How well do first-principles methods describe RbWF6 (R-3)?

Lattice constant a: calculated: r2SCAN meta-GGA 7.598 Å | lab: 7.72 Å (powder X-ray diffraction)